Calculated properties

niobium copper carbide (Nb2CuC) [R-3m, rhombohedral], cell parameters taken from Nb2AuC by PBEsol => lowest optical phonon at the zone centre (negative if imaginary) 87.70 cm⁻¹
platinum sulfide (PtS2) [P6_3mc, hexagonal], (0001) in-plane biaxial strain of -0.8% by r2SCANh => computed band gap 1.60 eV [measured: unstrained PtS2 (P-3m1): band gap = 0.95 eV (layer-type structure)]
YZrO2 [P4/mmm] by PBEsol (remark: without LO-TO splitting) => highest zone-center phonon 442 cm-1
Br1 Cl3 Pd1 Tl2 [Amm2, orthorhombic], +0.8% uniaxial deformation along [001] by PBEsol => volume 30.4 Å³/atom
actinium zinc vanadium nitride (AcZn2VN4) [I-42m, tetragonal], +1% uniaxial deformation along [001] by r2SCAN+rVV10+SOC => volume 13.1 Å³/atom
Ga4AlN4As [I-4m2], at 5 GPa by r²SCAN => volume 12.6 Å³/atom
intermetallic Ti6Mo3WAl2 [I4mm, tetragonal] by EAM (force field) (remark: doubtful: it relaxed to a cell whose proportions differ from the given one's by over 8%) => bulk modulus 137 GPa
intermetallic MoCr7 [I4/mmm, tetragonal] by RPA@r2SCAN => formation energy 0.04 eV/atom
Ag2TeI6 [P-31m] by HSE06+D3 => volume 37.5 Å³/atom
rubidium lithium cadmium oxide (RbLiCd3O4) [Cm, monoclinic], +1% uniaxial deformation along [010] by GW (G0W0 from HSE06) => computed band gap 2.32 eV
scandium vanadium oxide (ScVO4) [P2/c, monoclinic] by PBEsol => bulk modulus 165 GPa [measured: ScVO4 (zircon, I41/amd): bulk modulus = 178 GPa (300 K, high-pressure powder XRD)]
Bi2 Ga3 P1 [P3m1, trigonal] by HSE06 (remark: doubtful: it includes the strain energy of another functional's geometry) => formation energy -0.08 eV/atom
Al1 Ga5 N2 P4 [P3m1, trigonal], (11-20) in-plane biaxial strain of -0.8% by PET-OMat-S+D3(BJ) (machine-learned potential) (remark: without LO-TO splitting) => highest zone-center phonon 615 cm-1
TiPdAu [I4mm], -0.5% biaxial strain in the (110) plane by PET-OMAD-S (machine-learned potential) (remark: without LO-TO splitting) => highest zone-center phonon 220 cm-1
intermetallic TaV2Ru [F-43m, cubic] by HSE06 => density of states within about 0.2 eV of the Fermi level 0.554 states/eV per atom, mean Fermi velocity 5.014 10⁵ m/s
zirconium vanadium carbide (ZrVC) [Cmmm, orthorhombic] by HSE06 (remark: doubtful: it includes the strain energy of another functional's geometry) => formation energy -0.61 eV/atom
lutetium indium niobium oxide (LuInNb2O8) [Cm, monoclinic] by r²SCAN => volume 14.5 Å³/atom
C1 Ge1 [R-3m, rhombohedral], (0001) in-plane biaxial strain of -0.5% by PBEsol => lowest optical phonon at the zone centre (negative if imaginary) 130.8 cm⁻¹, mean lattice thermal conductivity at 300 K 147.8 W/(m K), lattice thermal conductivity across the c axis at 300 K 157.1 W/(m K), lattice thermal conductivity along the c axis at 300 K 129.2 W/(m K), mean lattice thermal conductivity at 300 K with a single isotope of each element 224.1 W/(m K)
Si5C4Ge [I-4] by PET-MAD-S 1.6 (machine-learned potential) (remark: without LO-TO splitting) => highest zone-center phonon 765 cm-1
ordered BaS0.25Se0.75 [Pmmm, orthorhombic] by r²SCAN => hole mass (harmonic mean over directions) 0.554 m_e
MgZn7O8 [P3m1], +1.5% biaxial strain in the (0001) plane by r²SCAN => lattice constant a 6.575 Å, lattice constant c 5.116 Å, density 5.288 g/cm³, mean distance to the nearest neighbour 1.980 Å, shortest distance from O to its first shell of neighbours 1.974 Å, longest distance from O to its first shell of neighbours 1.993 Å
intermetallic AuAl [P2_13, cubic] by HSE06 => density of states within about 0.2 eV of the Fermi level 0.169 states/eV per atom
C3 Ge5 [R3m, rhombohedral] by PET-OMAD-S (machine-learned potential) => lowest optical phonon at the zone centre (negative if imaginary) 38.88 cm⁻¹
Ru3Mo3N4 [P4mm] by HSE06 (remark: doubtful) => volume 11.2 Å³/atom